{"compound": "CdZnSnSe4", "space_group": "I-4", "method": "LDA", "theoretical band gap [eV]": 0.71}
{"compound": "Sr4Au4Bi3Sb", "space_group": "P-43m", "method": "r2SCAN", "volume [Å³ per atom]": 29.9}
{"compound": "A15 trivanadium silicide", "space_group": "Pm-3n", "system": "uniaxial strain ε = -2% along [110]", "method": "PBEsol", "volume [Å³ per atom]": 12.5, "measured": "unstrained V3Si (Pm-3n): volume = 13.30 Å³/atom (diffraction)"}
{"compound": "SrLaYF8", "space_group": "C2", "method": "vdW-DF-cx", "volume [Å³ per atom]": 14.1}
{"compound": "KGa2F7", "space_group": "Cmmm", "method": "PET-MAD-S 1.6 (machine-learned potential)", "lowest optical phonon at the zone centre (negative if imaginary) [cm⁻¹]": 98.14}
{"compound": "K2LuAlO4", "space_group": "P2/m", "method": "r2SCAN", "energy of formation [eV per atom]": -2.70}
{"compound": "B11 TiAu", "system": "uniaxial strain ε = +0.8% along [001]", "method": "HISS", "density of states within about 0.2 eV of the Fermi level [states/eV per atom]": 0.347, "mean Fermi velocity [10⁵ m/s]": 6.414}
{"compound": "Sr6SnS8", "space_group": "Fm-3m", "system": "in the Ca6SnS8 lattice", "method": "r2SCAN", "static permittivity": 9.0}
{"compound": "IrCoGe4", "space_group": "P4/mmm", "method": "vdW-DF3-opt2", "volume [Å³ per atom]": 16.2}
{"compound": "Zr2MgIn", "space_group": "I4/mmm", "method": "BEEF-vdW", "energy of formation [eV per atom]": -0.15}
{"compound": "Na2TlBiBr6", "space_group": "R3", "method": "PET-OMat-S (machine-learned potential)", "bulk modulus [GPa]": 15}
{"compound": "ZrRu2Sb", "space_group": "P4/mmm", "method": "r2SCAN", "energy of formation [eV per atom]": -0.47}
{"compound": "SrCuCrAs2", "space_group": "F222", "method": "r2SCAN", "density of states within about 0.4 eV of the Fermi level [states/eV per atom]": 0.379, "spin polarisation near the Fermi level [%]": 90.56, "highest zone-centre vibration of the computed cell [cm⁻¹]": 259.5, "largest spin moment on one atom [μB]": 3.191}
{"compound": "manganese(III) fluoride (MnF3)", "space_group": "Pm-3m", "method": "r2SCAN", "density of states within about 0.2 eV of the Fermi level [states/eV per atom]": 0.132, "spin polarisation near the Fermi level [%]": 100, "largest spin moment on one atom [μB]": 3.573, "measured": "MnF3 (monoclinic, C2/c): ordered moment = 4 μB (for Mn, 4.2 K)"}
{"compound": "TiSiC2", "space_group": "P3m1", "method": "HSE06", "volume [Å³ per atom]": 11.5}
{"compound": "calcium pyrotantalate (Ca2Ta2O7)", "space_group": "C2/m", "method": "r²SCAN+D3(BJ)", "highest zone-centre vibration of the computed cell [cm⁻¹]": 912.0}
{"compound": "vanadium diantimonide (VSb2)", "space_group": "I4/mcm", "method": "HSE06", "remark": "without LO-TO splitting", "top optical phonon [cm⁻¹]": 263}
{"compound": "8H-ZnS", "space_group": "P63mc", "system": "at 6 GPa", "method": "DD-RSH-CAM", "theoretical band gap [eV]": 4.43, "measured": "ZnS (8H, P63mc) at ambient pressure: band gap = 3.83 eV"}
{"compound": "RuPt2Al4", "space_group": "R-3m", "system": "uniaxially strained by +2% along [0001], zero transverse strain", "method": "PBEsol", "remark": "without LO-TO splitting", "top optical phonon [cm⁻¹]": 338}
{"compound": "GeSc2Se4", "space_group": "R3m", "method": "rVV10", "volume [Å³ per atom]": 25.1}
{"compound": "ordered ZnSn0.5Si0.5As2", "space_group": "I-42m", "system": "ε_biax = -1.6% in the (001) plane", "method": "PET-OMAD-S (machine-learned potential)", "remark": "without LO-TO splitting", "top optical phonon [cm⁻¹]": 407}
{"compound": "Mg3Hg5S6Se2", "space_group": "P3m1", "method": "HISS", "theoretical smallest direct gap [eV]": 0.918, "hole mass (harmonic mean over directions) [m_e]": 0.309}
{"compound": "Ba2TaSnO6", "space_group": "P4/mmm", "system": "+0.75% uniaxial strain along [110]", "method": "r2SCAN", "theoretical band gap [eV]": 0.00}
{"compound": "RbLiO", "space_group": "P4/nmm", "system": "in the KLiO lattice", "method": "HSE06+BSE", "binding energy of the lowest direct exciton [eV]": 0.644, "energy of the lowest bright exciton [eV]": 4.072, "refractive index at 589 nm with excitons": 1.895}
{"compound": "VZn", "space_group": "P21/m", "method": "PBEsol", "resistivity at 300 K [μΩ cm]": 32.9}
{"compound": "W2CrSe4Te2", "space_group": "P3m1", "system": "uniaxial strain ε = -3.6% along [0001]", "method": "HSEsol", "remark": "not the ground state; doubtful", "theoretical smallest direct gap [eV]": 1.168}
{"compound": "CaZn7S5Se3", "space_group": "P3m1", "method": "PBEsol", "volume [Å³ per atom]": 21.4}
{"compound": "zincblende magnesium selenide", "system": "at a pressure of 1.5 GPa", "method": "r2SCAN", "remark": "without LO-TO splitting", "top optical phonon [cm⁻¹]": 286}
{"compound": "SnPb3STeSe2", "space_group": "Pmm2", "method": "SOGGA11", "theoretical band gap [eV]": 0.00}
{"compound": "ordered In0.25Al0.75Sb0.25As0.75", "space_group": "P3m1", "system": "ε_biax = -3% in the (10-10) plane", "method": "r2SCAN", "volume [Å³ per atom]": 24.8}
{"compound": "Sr2Bi2O7", "space_group": "Imma", "system": "uniaxial strain ε = -0.8% along [001]", "method": "optB88-vdW", "volume [Å³ per atom]": 15.8}
{"compound": "Pb2In2O5", "space_group": "P4/mmm", "method": "LDA", "remark": "doubtful", "mean electron mass [electron masses]": 0.46}